GFN1-xTB (tight binding) run on Ti3HfC2N2 [Pmm2], +1.5% uniaxial strain along [010] finished: volume per atom = 10.0 A^3/atom
PBEsol run on Cr2CaBaO6 [P4/mmm], -3% biaxial strain in the (001) plane (remark: not the ground state) finished: volume per atom = 10.8 A^3/atom
r2SCAN run on zinc metastannate (ZnSnO3) [R3c] finished: volume per atom = 11.2 A^3/atom
optB88-vdW run on cubic Laves phase Pd2Ca, at 1.5 GPa finished: volume per atom = 18.7 A^3/atom
PBE run on V2TaCN2 [P3m1] finished: volume per atom = 9.7 A^3/atom
LDA run on ordered NiSi0.25Ge0.75 [Pmn21], +3% uniaxial strain along [001] finished: volume per atom = 12.5 A^3/atom
PBEsol run on Ti2ZrSnO8 [I-4], +1.2% uniaxial strain along [001] finished: volume per atom = 10.7 A^3/atom
PBE run on MoNb [Pm-3m] finished: volume per atom = 16.8 A^3/atom
EAM (force field) run on FePdNiPt [P4/mmm], +1.2% biaxial strain in the (001) plane finished: volume per atom = 13.1 A^3/atom
r2SCAN run on Si [Ia-3], at 4.5 GPa finished: volume per atom = 17.5 A^3/atom; vs experimental value: Si (Ia-3) at ambient pressure: volume = 18.26 Å³/atom (diffraction)
PET-OMAD-S (machine-learned potential) run on Cu2Te [Fm-3m] finished: volume per atom = 18.7 A^3/atom
PBE+D3(BJ) run on PtTiS4 [P2/m], at 4.5 GPa finished: volume per atom = 16.7 A^3/atom
PBE run on TaHfCSi [P4/mmm] finished: volume per atom = 15.0 A^3/atom
RPBE run on CoAl2 [P-3m1] finished: volume per atom = 13.2 A^3/atom
PBEsol run on GaIn3Te3Se [Immm], +0.8% uniaxial strain along [100] finished: volume per atom = 27.2 A^3/atom
PET-MAD-S 1.6 (machine-learned potential) run on ordered In0.25Ga0.75N [P-4m2] finished: volume per atom = 12.3 A^3/atom
SevenNet-l3i5+D3(BJ) (machine-learned potential) run on Mo4S6SeTe [Pm] finished: volume per atom = 18.5 A^3/atom
LDA run on BiSbSTe2 [R3m], -1% biaxial strain in the (0001) plane finished: volume per atom = 28.4 A^3/atom
SevenNet-l3i5 (machine-learned potential) run on Cr3ZrN4 [R-3m] finished: volume per atom = 9.7 A^3/atom
PBE run on Ti8Si5Ge3 [C2/m], -3% biaxial strain in the (100) plane finished: volume per atom = 14.9 A^3/atom
LDA run on CdCs2SeSO6 [R3m] finished: volume per atom = 17.3 A^3/atom
LDA run on B2PN [P-4m2] finished: volume per atom = 8.5 A^3/atom
PET-OMAD-S (machine-learned potential) run on cesium selenide (Cs2Se) [P63/mmc], at 2 GPa finished: volume per atom = 35.5 A^3/atom
GFN1-xTB (tight binding) run on TiPt3S6Se2 [P3m1] finished: volume per atom = 17.1 A^3/atom